Relaxed structures from a DFT study of Au on C's site in Si2CN4 (Aea2)

They can include metastable forms and reference structures, such as a clean host or a free molecule. Learned potentials proposed many of the starting structures, and made any amorphous part.

A periodic cell (AuC11N48Si24, charge -2, net moment 1 μB), relaxed in DD-RSH-CAM with forces of up to 0.16 eV/Å left:
84
Lattice="10.9346 0 0 5.4673 -6.963 -7.2743 5.4673 6.963 -7.2743" pbc="T T T"
C 16.403 0.023 -14.342
Au 10.59 -0.206 -13.957
C 13.677 0.088 -11.951
N 13.52 1.269 -11.962
N 13.851 -1.093 -11.887
N 18.862 1.165 -11.775
C 19.113 -0.014 -11.653
N 19.326 -1.164 -11.473
Si 7.736 -4.016 -9.769
Si 13.184 -4.161 -9.689
Si 10.465 -2.818 -9.72
Si 15.897 -2.753 -9.694
N 10.941 1.201 -9.668
Si 11.429 2.821 -9.735
Si 16.947 2.877 -9.664
Si 8.74 4.232 -9.708
C 10.917 0.008 -9.605
Si 14.169 4.104 -9.628
N 10.893 -1.181 -9.51
C 16.393 0.063 -9.463
N 16.082 -1.087 -9.447
N 16.69 1.216 -9.433
N 17.19 -3.599 -8.965
N 11.691 -3.755 -8.913
N 8.977 -3.153 -8.919
N 14.423 -3.245 -8.928
N 12.938 3.088 -8.94
N 7.506 3.312 -8.929
N 15.663 3.707 -8.878
N 10.238 3.801 -8.945
N 12.748 0.81 -7.371
Si 6.13 -4.039 -7.292
Si 14.233 -2.898 -7.256
Si 8.834 -2.71 -7.273
Si 12.999 2.499 -7.288
Si 7.689 2.904 -7.272
Si 10.417 4.17 -7.273
N 6.201 -5.685 -7.232
Si 11.497 -4.135 -7.247
C 13.3 -0.232 -7.204
N 8.594 -1.048 -7.111
C 8.378 0.121 -7.137
N 8.183 1.293 -7.127
Si 15.611 3.722 -7.14
N 10.82 5.8 -7.052
N 11.041 -5.752 -7.044
N 13.822 -1.285 -7.01
N 13.015 -3.851 -6.488
N 7.568 -3.512 -6.466
N 15.748 -3.175 -6.522
N 10.314 -3.131 -6.482
N 6.192 3.122 -6.497
N 11.592 3.181 -6.523
N 8.895 3.87 -6.51
N 14.366 2.811 -6.403
N 15.056 5.09 -6.37
Si 14.341 4.233 -5.036
Si 7.707 -4.038 -4.852
Si 4.94 -2.795 -4.863
Si 13.152 -4.187 -4.798
Si 10.438 -2.744 -4.804
Si 6.054 2.801 -4.817
Si 11.513 2.915 -4.827
Si 8.745 4.229 -4.836
N 5.228 -1.152 -4.627
N 10.762 -1.095 -4.589
C 5.539 -0.003 -4.611
C 10.953 0.087 -4.591
N 11.138 1.263 -4.551
N 5.869 1.137 -4.545
N 6.194 -3.69 -4.097
N 11.653 -3.697 -4.053
N 3.448 -3.192 -4.087
N 7.559 3.236 -4.072
N 12.998 3.351 -4.133
N 4.806 3.679 -4.059
N 10.256 3.86 -4.094
N 8.938 -3.152 -4.041
N 2.645 1.279 -2.387
C 2.798 0.104 -2.319
N 8.284 -1.222 -2.173
N 2.973 -1.082 -2.242
C 8.169 -0.036 -2.203
N 8.034 1.151 -2.213

A periodic cell (AuC11N48Si24, charge -3), relaxed in DD-RSH-CAM:
84
Lattice="10.9346 0 0 5.4673 -6.963 -7.2743 5.4673 6.963 -7.2743" pbc="T T T"
C 16.386 -0.005 -14.36
Au 10.923 -0.003 -13.532
N 13.934 -1.174 -11.802
N 18.854 1.174 -11.792
C 13.731 0.008 -11.727
C 19.039 -0.012 -11.731
N 19.177 -1.183 -11.59
N 13.576 1.177 -11.577
Si 7.72 -4.036 -9.754
Si 10.447 -2.821 -9.753
Si 11.388 2.818 -9.754
Si 14.116 4.032 -9.754
Si 13.149 -4.207 -9.713
Si 15.889 -2.844 -9.681
Si 16.882 2.839 -9.679
Si 8.688 4.205 -9.712
N 10.93 -1.195 -9.597
C 10.92 -0.002 -9.617
N 10.909 1.192 -9.594
C 16.384 -0.002 -9.467
N 16.146 -1.171 -9.445
N 16.622 1.168 -9.44
N 8.954 -3.117 -8.95
N 12.881 3.117 -8.951
N 11.656 -3.786 -8.946
N 17.149 -3.731 -8.921
N 14.384 -3.283 -8.946
N 7.452 3.281 -8.946
N 15.622 3.73 -8.923
N 10.179 3.779 -8.945
Si 11.461 -4.152 -7.276
Si 14.189 -2.913 -7.28
Si 8.863 -2.597 -7.308
N 8.955 -0.9 -7.32
N 12.899 0.897 -7.334
Si 12.976 2.593 -7.31
Si 7.644 2.906 -7.28
Si 10.376 4.142 -7.276
Si 6.196 -3.916 -7.187
C 13.332 -0.2 -7.211
C 8.507 0.193 -7.21
Si 15.641 3.917 -7.189
N 11.037 -5.782 -7.068
N 13.731 -1.31 -7.061
N 8.091 1.299 -7.073
N 10.801 5.772 -7.069
N 12.979 -3.874 -6.511
N 10.292 -3.163 -6.516
N 7.534 -3.106 -6.461
N 15.689 -3.141 -6.535
N 6.145 3.137 -6.535
N 14.302 3.109 -6.461
N 11.544 3.151 -6.516
N 8.859 3.862 -6.511
N 6.552 -5.283 -6.322
N 15.287 5.283 -6.323
Si 7.458 -4.325 -5.098
Si 14.379 4.324 -5.101
Si 4.887 -2.804 -4.861
Si 6.014 2.804 -4.859
Si 13.095 -4.173 -4.817
Si 10.318 -2.844 -4.819
Si 11.52 2.833 -4.818
Si 8.744 4.169 -4.818
N 10.669 -1.174 -4.591
N 5.133 -1.145 -4.617
C 5.45 0.001 -4.636
C 10.919 -0.006 -4.612
N 5.768 1.147 -4.603
N 11.169 1.163 -4.591
N 11.592 -3.751 -4.072
N 6.116 -3.693 -4.091
N 8.841 -3.295 -4.123
N 3.374 -3.178 -4.098
N 7.527 3.18 -4.098
N 12.997 3.286 -4.123
N 4.785 3.694 -4.091
N 10.244 3.741 -4.073
N 8.265 -1.263 -2.275
C 8.138 -0.082 -2.265
C 2.765 0.08 -2.259
N 2.635 1.26 -2.27
N 2.91 -1.111 -2.219
N 7.996 1.109 -2.225

A periodic cell (AuC11N48Si24, charge +1), relaxed in HSE06:
84
Lattice="10.9346 0 0 5.4673 -6.963 -7.2743 5.4673 6.963 -7.2743" pbc="T T T"
C 16.4 0.001 -14.337
Au 10.939 -0.004 -14.028
N 19.278 -1.278 -12.021
C 19.122 -0.089 -11.952
C 13.682 0.089 -11.95
N 13.527 1.278 -12.021
N 13.813 -1.101 -11.857
N 18.988 1.101 -11.859
Si 13.167 -4.184 -9.707
Si 7.679 -4.107 -9.676
Si 10.459 -2.832 -9.745
Si 15.819 -2.753 -9.725
Si 11.411 2.832 -9.745
Si 16.984 2.757 -9.724
Si 14.189 4.109 -9.675
Si 8.703 4.185 -9.707
N 10.834 -1.196 -9.566
C 10.934 0 -9.583
N 11.034 1.195 -9.566
N 15.968 -1.11 -9.422
C 16.402 0.003 -9.45
N 16.835 1.116 -9.414
N 11.66 -3.795 -8.957
N 17.145 -3.542 -8.951
N 8.958 -3.184 -8.967
N 12.913 3.183 -8.968
N 10.209 3.795 -8.957
N 14.38 -3.247 -8.932
N 7.488 3.253 -8.931
N 15.66 3.548 -8.949
Si 11.501 -4.174 -7.282
Si 6.076 -3.651 -7.274
Si 14.142 -2.827 -7.285
Si 8.884 -2.724 -7.312
Si 12.984 2.724 -7.314
Si 7.728 2.826 -7.286
Si 15.794 3.647 -7.271
Si 10.368 4.174 -7.282
N 8.651 -1.078 -7.151
N 13.208 1.075 -7.162
N 13.538 -1.285 -7.062
C 13.393 -0.102 -7.133
C 8.477 0.101 -7.137
N 8.341 1.286 -7.08
N 11.05 -5.772 -7.033
N 10.816 5.774 -7.038
N 5.725 -5.275 -6.872
N 5.216 5.267 -6.858
N 13.038 -3.906 -6.533
N 7.566 -3.479 -6.5
N 10.33 -3.168 -6.513
N 15.693 -2.896 -6.514
N 6.177 2.886 -6.514
N 11.54 3.17 -6.512
N 14.303 3.473 -6.499
N 8.832 3.905 -6.532
Si 13.153 -4.228 -4.851
Si 7.685 -4.037 -4.869
Si 14.186 4.037 -4.869
Si 8.715 4.229 -4.851
Si 10.448 -2.813 -4.832
Si 4.891 -2.749 -4.8
Si 6.046 2.747 -4.798
Si 11.421 2.815 -4.831
C 10.934 0.001 -4.57
N 10.848 -1.196 -4.543
N 11.02 1.198 -4.54
N 5.198 -1.162 -4.366
C 5.468 0 -4.397
N 5.739 1.163 -4.352
N 11.637 -3.838 -4.112
N 6.149 -3.73 -4.138
N 3.4 -3.221 -4.094
N 8.916 -3.136 -4.082
N 12.954 3.137 -4.083
N 7.536 3.22 -4.093
N 4.787 3.731 -4.139
N 10.233 3.842 -4.113
N 2.873 -1.138 -2.213
C 2.66 0.04 -2.164
C 8.274 -0.038 -2.162
N 8.065 1.14 -2.214
N 2.423 1.215 -2.052
N 8.504 -1.214 -2.05

A periodic cell (AuC11N48Si24, charge +1), relaxed in HSE06:
84
Lattice="10.9346 0 0 5.4673 -6.963 -7.2743 5.4673 6.963 -7.2743" pbc="T T T"
C 16.401 0.001 -14.338
Au 10.938 -0.004 -14.027
N 19.291 -1.285 -12.045
C 19.133 -0.096 -11.964
C 13.671 0.096 -11.963
N 13.515 1.285 -12.045
N 13.804 -1.093 -11.859
N 18.996 1.093 -11.861
Si 13.173 -4.189 -9.706
Si 7.676 -4.1 -9.67
Si 10.463 -2.834 -9.749
Si 15.815 -2.745 -9.725
Si 16.989 2.75 -9.724
Si 11.407 2.834 -9.749
Si 14.193 4.102 -9.668
Si 8.697 4.191 -9.707
N 10.837 -1.196 -9.581
C 10.934 0 -9.598
N 11.03 1.196 -9.582
C 16.401 0.003 -9.453
N 15.944 -1.1 -9.425
N 16.858 1.106 -9.416
N 11.665 -3.797 -8.958
N 8.963 -3.186 -8.967
N 12.907 3.185 -8.968
N 10.204 3.797 -8.959
N 17.148 -3.514 -8.946
N 14.383 -3.252 -8.929
N 7.486 3.258 -8.928
N 15.656 3.52 -8.944
Si 11.505 -4.175 -7.282
Si 6.08 -3.586 -7.267
Si 14.136 -2.82 -7.286
Si 8.897 -2.717 -7.314
Si 12.971 2.716 -7.315
Si 7.735 2.819 -7.288
Si 15.791 3.582 -7.265
Si 10.364 4.175 -7.283
N 8.685 -1.069 -7.169
C 13.352 -0.111 -7.151
C 8.518 0.11 -7.155
N 13.174 1.066 -7.179
N 13.488 -1.295 -7.08
N 8.392 1.296 -7.098
N 11.05 -5.772 -7.034
N 10.816 5.773 -7.04
N 5.708 -5.212 -6.871
N 5.233 5.204 -6.856
N 13.044 -3.914 -6.532
N 7.572 -3.449 -6.494
N 10.336 -3.169 -6.508
N 15.689 -2.842 -6.511
N 6.181 2.832 -6.511
N 11.534 3.172 -6.508
N 14.297 3.444 -6.493
N 8.825 3.913 -6.532
Si 13.156 -4.236 -4.85
Si 7.687 -4.025 -4.87
Si 14.184 4.025 -4.87
Si 8.712 4.236 -4.851
Si 10.452 -2.814 -4.827
Si 4.886 -2.737 -4.794
Si 6.051 2.734 -4.792
Si 11.416 2.816 -4.827
C 10.934 0.002 -4.564
N 10.853 -1.196 -4.537
N 11.014 1.199 -4.534
C 5.468 0 -4.358
N 5.194 -1.161 -4.326
N 5.743 1.162 -4.311
N 11.638 -3.845 -4.112
N 6.146 -3.725 -4.144
N 3.396 -3.219 -4.094
N 8.92 -3.136 -4.076
N 12.95 3.137 -4.077
N 7.54 3.218 -4.093
N 4.79 3.726 -4.145
N 10.231 3.849 -4.113
N 2.868 -1.13 -2.216
C 2.648 0.046 -2.158
C 8.286 -0.044 -2.156
N 8.071 1.133 -2.216
N 8.522 -1.219 -2.037
N 2.405 1.22 -2.039

A periodic cell (AuC11N48Si24, charge -1, net moment 2 μB), relaxed in HSE06 with forces of up to 0.15 eV/Å left:
84
Lattice="10.9346 0 0 5.4673 -6.963 -7.2743 5.4673 6.963 -7.2743" pbc="T T T"
C 16.408 0.026 -14.34
Au 10.559 -0.17 -13.982
N 13.552 1.279 -11.978
N 13.835 -1.1 -11.861
C 13.692 0.089 -11.944
C 19.032 -0.078 -11.758
N 18.921 1.129 -11.756
N 19.119 -1.27 -11.691
Si 7.748 -4.033 -9.757
Si 11.433 2.822 -9.762
Si 13.211 -4.162 -9.704
Si 10.49 -2.835 -9.743
Si 15.896 -2.724 -9.718
N 10.934 1.209 -9.672
Si 16.962 2.878 -9.679
Si 14.178 4.11 -9.652
Si 8.747 4.219 -9.723
N 10.894 -1.19 -9.569
C 10.917 0.008 -9.637
N 16.035 -1.066 -9.427
C 16.363 0.085 -9.435
N 16.666 1.242 -9.383
N 17.218 -3.525 -8.982
N 12.952 3.079 -8.977
N 10.255 3.819 -8.968
N 11.713 -3.766 -8.934
N 9.001 -3.15 -8.947
N 14.437 -3.235 -8.938
N 7.525 3.288 -8.945
N 15.694 3.757 -8.899
N 12.778 0.846 -7.35
Si 11.523 -4.144 -7.264
Si 6.124 -3.884 -7.317
Si 14.226 -2.892 -7.267
Si 8.878 -2.713 -7.298
Si 12.969 2.532 -7.325
Si 7.732 2.882 -7.291
Si 10.417 4.179 -7.289
C 13.276 -0.229 -7.178
Si 15.702 3.726 -7.176
N 5.787 -5.504 -7.145
N 8.613 -1.062 -7.109
C 8.446 0.121 -7.134
N 8.308 1.308 -7.118
N 10.838 5.797 -7.05
N 11.034 -5.742 -7.033
N 13.725 -1.318 -6.969
N 13.058 -3.914 -6.509
N 7.601 -3.537 -6.513
N 10.355 -3.12 -6.504
N 15.767 -3.055 -6.531
N 6.213 3.032 -6.525
N 14.326 2.992 -6.463
N 11.576 3.175 -6.53
N 8.884 3.913 -6.535
N 15.35 5.102 -6.256
Si 14.332 4.165 -5.041
Si 7.718 -4.04 -4.877
Si 8.764 4.237 -4.852
Si 13.164 -4.216 -4.812
Si 4.939 -2.777 -4.848
Si 10.457 -2.756 -4.82
Si 6.088 2.779 -4.824
Si 11.512 2.888 -4.83
N 10.804 -1.123 -4.552
C 10.942 0.073 -4.566
N 5.212 -1.157 -4.501
C 5.545 -0.008 -4.53
N 5.891 1.134 -4.494
N 11.07 1.263 -4.527
N 6.197 -3.707 -4.134
N 11.657 -3.743 -4.079
N 3.446 -3.21 -4.102
N 8.941 -3.136 -4.067
N 7.59 3.226 -4.093
N 13.037 3.213 -4.144
N 4.816 3.651 -4.083
N 10.289 3.895 -4.117
N 2.929 -1.103 -2.24
C 8.183 -0.04 -2.182
C 2.739 0.087 -2.223
N 8.071 1.153 -2.21
N 2.544 1.268 -2.161
N 8.279 -1.235 -2.112

A periodic cell (AuC11N48Si24, charge +1), relaxed in DD-RSH-CAM with forces of up to 0.13 eV/Å left:
84
Lattice="10.9346 0 0 5.4673 -6.963 -7.2743 5.4673 6.963 -7.2743" pbc="T T T"
C 16.401 0 -14.353
Au 10.937 -0.004 -14.119
N 19.341 -1.277 -12.087
N 13.465 1.278 -12.084
C 19.15 -0.1 -11.998
C 13.653 0.1 -11.996
N 13.82 -1.079 -11.895
N 18.979 1.078 -11.897
Si 13.18 -4.189 -9.686
Si 7.676 -4.091 -9.651
Si 10.464 -2.836 -9.737
Si 15.813 -2.733 -9.71
Si 16.99 2.738 -9.71
Si 11.404 2.835 -9.737
Si 8.69 4.192 -9.686
N 10.816 -1.188 -9.608
C 10.934 0 -9.619
N 11.052 1.188 -9.609
Si 14.192 4.093 -9.649
N 15.911 -1.078 -9.451
C 16.402 0.003 -9.475
N 16.892 1.085 -9.443
N 11.678 -3.779 -8.938
N 17.164 -3.46 -8.927
N 14.396 -3.263 -8.903
N 8.978 -3.205 -8.94
N 12.891 3.205 -8.942
N 7.472 3.271 -8.904
N 15.64 3.466 -8.925
N 10.192 3.779 -8.937
Si 11.503 -4.174 -7.268
Si 6.096 -3.54 -7.253
Si 14.139 -2.817 -7.266
Si 8.901 -2.709 -7.298
Si 12.967 2.708 -7.3
Si 7.733 2.817 -7.269
Si 10.366 4.173 -7.268
N 8.718 -1.057 -7.205
C 13.352 -0.11 -7.171
C 8.519 0.11 -7.175
N 13.139 1.054 -7.22
Si 15.774 3.534 -7.25
N 11.066 -5.78 -7.053
N 13.524 -1.28 -7.09
N 8.359 1.283 -7.114
N 10.8 5.781 -7.058
N 5.753 -5.186 -6.923
N 16.123 5.176 -6.906
N 13.031 -3.889 -6.51
N 7.572 -3.405 -6.463
N 10.325 -3.187 -6.487
N 15.686 -2.863 -6.488
N 6.185 2.852 -6.488
N 11.546 3.189 -6.487
N 14.297 3.398 -6.461
N 8.838 3.888 -6.508
Si 7.684 -4.018 -4.853
Si 14.187 4.018 -4.853
Si 13.16 -4.236 -4.837
Si 10.456 -2.818 -4.812
Si 4.876 -2.731 -4.777
Si 6.06 2.727 -4.775
Si 11.412 2.82 -4.812
Si 8.709 4.237 -4.836
N 10.831 -1.189 -4.558
C 10.934 0.001 -4.582
N 11.037 1.191 -4.556
N 5.134 -1.138 -4.351
C 5.468 -0.001 -4.377
N 5.803 1.137 -4.335
N 11.651 -3.832 -4.089
N 6.152 -3.692 -4.121
N 3.403 -3.238 -4.064
N 8.933 -3.164 -4.05
N 7.532 3.238 -4.064
N 12.936 3.166 -4.052
N 4.785 3.692 -4.122
N 10.219 3.835 -4.088
N 2.879 -1.117 -2.225
C 2.638 0.049 -2.169
C 8.297 -0.046 -2.167
N 8.063 1.121 -2.224
N 8.554 -1.213 -2.058
N 2.374 1.214 -2.061

A periodic cell (AuC11N48Si24, charge -1, net moment 2 μB), relaxed in DD-RSH-CAM with forces of up to 0.12 eV/Å left:
84
Lattice="10.9346 0 0 5.4673 -6.963 -7.2743 5.4673 6.963 -7.2743" pbc="T T T"
C 16.414 0.021 -14.359
Au 10.571 -0.178 -13.956
C 13.69 0.084 -11.962
N 13.523 1.263 -11.986
N 13.865 -1.096 -11.894
C 19.035 -0.063 -11.81
N 18.894 1.132 -11.825
N 19.144 -1.245 -11.733
Si 11.427 2.824 -9.757
Si 13.214 -4.158 -9.687
Si 7.739 -4.04 -9.743
Si 10.485 -2.838 -9.728
Si 15.9 -2.731 -9.71
N 10.976 1.197 -9.673
Si 16.961 2.866 -9.677
Si 8.735 4.215 -9.707
N 10.862 -1.185 -9.574
C 10.921 0.005 -9.637
Si 14.181 4.111 -9.646
N 16.048 -1.066 -9.468
C 16.378 0.074 -9.473
N 16.691 1.223 -9.427
N 17.223 -3.513 -8.966
N 12.931 3.119 -8.963
N 10.235 3.794 -8.951
N 11.718 -3.752 -8.92
N 9.004 -3.178 -8.933
N 14.441 -3.233 -8.925
N 7.509 3.292 -8.925
N 15.683 3.714 -8.88
Si 11.523 -4.143 -7.257
Si 6.107 -3.879 -7.302
Si 14.229 -2.868 -7.26
Si 8.869 -2.727 -7.289
N 12.83 0.882 -7.346
Si 12.954 2.565 -7.321
Si 7.726 2.858 -7.28
Si 10.401 4.176 -7.28
C 13.316 -0.193 -7.195
C 8.442 0.101 -7.156
Si 15.717 3.704 -7.164
N 11.083 -5.759 -7.056
N 5.73 -5.465 -7.139
N 8.642 -1.069 -7.139
N 8.27 1.276 -7.14
N 10.806 5.801 -7.072
N 13.764 -1.277 -7.013
N 13.041 -3.857 -6.496
N 7.586 -3.518 -6.496
N 10.335 -3.153 -6.489
N 15.756 -3.043 -6.512
N 6.211 3.01 -6.504
N 14.295 3.072 -6.466
N 11.567 3.187 -6.517
N 8.883 3.875 -6.517
N 15.429 5.079 -6.213
Si 14.337 4.168 -5.013
Si 7.707 -4.048 -4.873
Si 13.161 -4.198 -4.812
Si 4.933 -2.771 -4.835
Si 10.447 -2.765 -4.814
Si 6.089 2.768 -4.802
Si 11.51 2.881 -4.822
Si 8.76 4.229 -4.842
N 10.777 -1.124 -4.586
C 10.946 0.061 -4.596
N 11.108 1.24 -4.563
N 5.196 -1.146 -4.502
C 5.538 -0.008 -4.521
N 5.89 1.126 -4.484
N 6.195 -3.692 -4.12
N 11.663 -3.725 -4.066
N 3.447 -3.218 -4.082
N 8.941 -3.162 -4.052
N 7.579 3.237 -4.072
N 13.027 3.234 -4.126
N 4.813 3.638 -4.065
N 10.274 3.859 -4.101
N 2.937 -1.102 -2.244
C 8.209 -0.03 -2.191
C 2.729 0.078 -2.235
N 8.062 1.152 -2.214
N 2.522 1.25 -2.188
N 8.343 -1.216 -2.133

A periodic cell (AuC11N48Si24, charge +1, net moment 2 μB), relaxed in DD-RSH-CAM with forces of up to 0.12 eV/Å left:
84
Lattice="10.9346 0 0 5.4673 -6.963 -7.2743 5.4673 6.963 -7.2743" pbc="T T T"
C 16.379 0.034 -14.339
N 19.438 -1.206 -12.104
C 19.175 -0.045 -12.005
N 13.507 1.264 -11.965
C 13.695 0.087 -11.907
N 18.926 1.117 -11.886
N 13.878 -1.089 -11.825
Si 7.671 -4.066 -9.692
Si 13.144 -4.144 -9.672
Si 10.411 -2.828 -9.699
Si 15.828 -2.746 -9.7
Si 11.388 2.822 -9.719
Si 16.94 2.813 -9.701
Si 14.126 4.144 -9.679
Si 8.702 4.214 -9.714
N 10.778 -1.184 -9.582
C 10.893 0.002 -9.576
N 16.051 -1.097 -9.467
N 11.004 1.19 -9.539
C 16.387 0.041 -9.45
N 16.723 1.182 -9.376
N 11.641 -3.754 -8.918
N 17.125 -3.581 -8.94
N 14.37 -3.217 -8.913
N 8.913 -3.15 -8.918
N 12.887 3.182 -8.948
N 7.467 3.3 -8.931
N 15.619 3.648 -8.95
N 10.186 3.793 -8.936
Si 11.457 -4.134 -7.252
Si 6.064 -3.851 -7.279
Si 14.165 -2.843 -7.255
Si 8.805 -2.714 -7.266
Si 12.952 2.707 -7.3
Si 7.746 2.878 -7.303
Si 15.67 3.788 -7.291
Si 10.371 4.202 -7.272
N 5.961 -5.582 -7.159
N 13.161 1.055 -7.156
N 8.538 -1.06 -7.096
C 13.483 -0.088 -7.099
C 8.296 0.099 -7.097
N 8.054 1.266 -7.056
N 10.771 5.815 -7.062
N 11.051 -5.749 -7.023
N 13.793 -1.23 -7.002
Au 6.136 6.515 -6.884
N 12.977 -3.825 -6.503
N 7.526 -3.549 -6.477
N 10.269 -3.143 -6.489
N 15.681 -3.148 -6.494
N 6.213 3.194 -6.468
N 11.527 3.195 -6.501
N 14.241 3.509 -6.5
N 8.858 3.882 -6.499
N 5.769 4.679 -6.376
Si 14.196 4.082 -4.865
Si 13.124 -4.199 -4.836
Si 7.67 -4.058 -4.839
Si 4.896 -2.806 -4.821
Si 10.416 -2.779 -4.815
Si 6.019 2.781 -4.754
Si 11.411 2.849 -4.821
Si 8.708 4.232 -4.818
N 5.783 1.134 -4.67
N 5.207 -1.171 -4.578
N 10.791 -1.155 -4.556
C 5.489 -0.02 -4.636
C 10.93 0.03 -4.584
N 11.071 1.214 -4.563
N 11.619 -3.782 -4.084
N 6.144 -3.735 -4.099
N 3.403 -3.226 -4.083
N 8.887 -3.127 -4.071
N 7.499 3.258 -4.053
N 12.921 3.25 -4.078
N 10.205 3.819 -4.078
N 4.714 3.623 -4.044
N 2.925 -1.097 -2.281
C 2.712 0.076 -2.257
C 8.2 -0.007 -2.17
N 2.493 1.247 -2.188
N 8.001 1.166 -2.221
N 8.405 -1.183 -2.072

A periodic cell (AuC11N48Si24, charge -2, atomic moments summing to 0.7 μB), relaxed in r2SCAN with forces of up to 0.17 eV/Å left:
84
Lattice="10.9346 0 0 5.4673 -6.963 -7.2743 5.4673 6.963 -7.2743" pbc="T T T"
C 16.409 -0.038 -14.32
Au 11.307 0.213 -13.996
N 19.239 -1.302 -11.936
C 19.131 -0.102 -11.92
N 19.007 1.097 -11.829
N 13.924 -1.156 -11.731
C 13.664 0.03 -11.6
N 13.44 1.194 -11.395
Si 14.125 4.001 -9.783
Si 13.117 -4.242 -9.728
Si 15.853 -2.886 -9.669
Si 10.443 -2.815 -9.748
N 11.003 -1.216 -9.678
Si 11.399 2.813 -9.734
Si 16.908 2.756 -9.693
Si 8.69 4.171 -9.707
Si 7.713 -4.093 -9.637
C 10.959 -0.009 -9.61
N 10.915 1.193 -9.496
N 16.098 -1.232 -9.37
C 16.403 -0.065 -9.41
N 16.723 1.097 -9.382
N 11.611 -3.832 -8.964
N 8.916 -3.027 -8.961
N 15.622 3.64 -8.984
N 17.132 -3.746 -8.895
N 14.352 -3.327 -8.949
N 12.9 3.106 -8.938
N 7.459 3.244 -8.945
N 10.192 3.783 -8.935
N 9.187 -0.764 -7.356
Si 11.432 -4.186 -7.286
Si 14.17 -2.953 -7.284
Si 8.872 -2.454 -7.298
Si 13.039 2.685 -7.284
Si 7.635 2.939 -7.263
Si 10.392 4.129 -7.258
Si 15.731 4.114 -7.31
N 15.626 5.768 -7.268
Si 6.274 -3.73 -7.158
C 8.602 0.279 -7.173
N 13.646 -1.354 -7.092
C 13.483 -0.162 -7.111
N 13.292 1.027 -7.078
N 10.963 -5.796 -7.025
N 10.932 5.717 -7.01
N 8.05 1.328 -6.949
N 12.972 -3.941 -6.529
N 10.281 -3.161 -6.541
N 15.676 -3.172 -6.518
N 11.542 3.077 -6.5
N 6.115 3.233 -6.543
N 14.298 3.526 -6.495
N 8.855 3.909 -6.507
N 6.88 -5.114 -6.395
N 7.486 -2.763 -6.422
Si 7.542 -4.232 -5.029
Si 5.998 2.816 -4.89
Si 14.159 4.022 -4.87
Si 13.124 -4.25 -4.84
Si 10.366 -2.929 -4.838
Si 4.873 -2.806 -4.842
Si 11.427 2.731 -4.81
Si 8.724 4.205 -4.806
N 5.72 1.168 -4.659
N 5.045 -1.141 -4.574
C 5.393 0.008 -4.644
N 10.776 -1.299 -4.499
C 10.909 -0.101 -4.547
N 11.043 1.102 -4.532
N 8.871 -3.352 -4.155
N 11.599 -3.91 -4.109
N 6.123 -3.685 -4.08
N 3.361 -3.219 -4.096
N 12.944 3.108 -4.062
N 7.498 3.187 -4.111
N 4.743 3.7 -4.113
N 10.233 3.729 -4.074
N 8.204 -1.318 -2.415
C 8.097 -0.124 -2.33
N 2.893 -1.146 -2.198
C 2.801 0.058 -2.182
N 7.954 1.077 -2.228
N 2.739 1.262 -2.13
